Simulation summary

Calculations on BiZnTaO6 [P42nm] with a learned potential, on a structure that the potential relaxed and DFT didn't yield a MLIP-relaxed volume (no DFT relaxation) of 11.96 Å3/atom, a ΔE_f with both energy and relaxation from an ML potential instead of DFT of -1.903 eV/atom and a ML-potential decomposition energy (negative if stable, structure relaxed by the potential and not by DFT) of 91 meV atom⁻¹.

With a learned potential, on a structure that the potential relaxed and DFT didn't, we obtain for Ge2Nb9S3Se3 [#189] a MLIP-relaxed volume (no DFT relaxation) of 18.52 Å3/atom, a ΔE_f with both energy and relaxation from an ML potential instead of DFT of -0.829 eV/atom and a ML-potential decomposition energy (negative if stable, structure relaxed by the potential and not by DFT) of 80 meV atom⁻¹.

Calculations on Ca4Na5O17V4 [#82] with a learned potential, on a structure that the potential relaxed and DFT didn't yield a MLIP-relaxed volume (no DFT relaxation) of 13.28 Å3/atom, a ΔE_f with both energy and relaxation from an ML potential instead of DFT of -2.669 eV/atom and a ML-potential decomposition energy (negative if stable, structure relaxed by the potential and not by DFT) of 37 meV atom⁻¹.

Calculations on zinc germanate [#227] with a learned potential, on a structure that the potential relaxed and DFT didn't yield a MLIP-relaxed volume (no DFT relaxation) of 10.20 Å3/atom, a ΔE_f with both energy and relaxation from an ML potential instead of DFT of -1.891 eV/atom and a ML-potential decomposition energy (negative if stable, structure relaxed by the potential and not by DFT) of 44 meV atom⁻¹. When Zn2GeO4 (R-3) is measured, the volume is 13.41 Å³/atom (diffraction).

With a learned potential, on a structure that the potential relaxed and DFT didn't, we obtain for Ba4InPt2 [#122] a MLIP-relaxed volume (no DFT relaxation) of 34.30 Å3/atom, a ΔE_f with both energy and relaxation from an ML potential instead of DFT of -0.483 eV/atom and a ML-potential decomposition energy (negative if stable, structure relaxed by the potential and not by DFT) of 120 meV atom⁻¹.

With a learned potential, on a structure that the potential relaxed and DFT didn't, we obtain for Ge2HfNaOTaV2 [#129] a MLIP-relaxed volume (no DFT relaxation) of 15.61 Å3/atom, a ΔE_f with both energy and relaxation from an ML potential instead of DFT of -0.979 eV/atom and a ML-potential decomposition energy (negative if stable, structure relaxed by the potential and not by DFT) of 140 meV atom⁻¹.

Calculations on MgO2Ti [#194] with a learned potential, on a structure that the potential relaxed and DFT didn't yield a MLIP-relaxed volume (no DFT relaxation) of 9.26 Å3/atom, a ΔE_f with both energy and relaxation from an ML potential instead of DFT of -2.894 eV/atom and a ML-potential decomposition energy (negative if stable, structure relaxed by the potential and not by DFT) of 49 meV atom⁻¹.

Calculations on Gd2IrTe [#63] with a learned potential, on a structure that the potential relaxed and DFT didn't yield a MLIP-relaxed volume (no DFT relaxation) of 25.30 Å3/atom, a ΔE_f with both energy and relaxation from an ML potential instead of DFT of -1.172 eV/atom and a ML-potential decomposition energy (negative if stable, structure relaxed by the potential and not by DFT) of 23 meV atom⁻¹.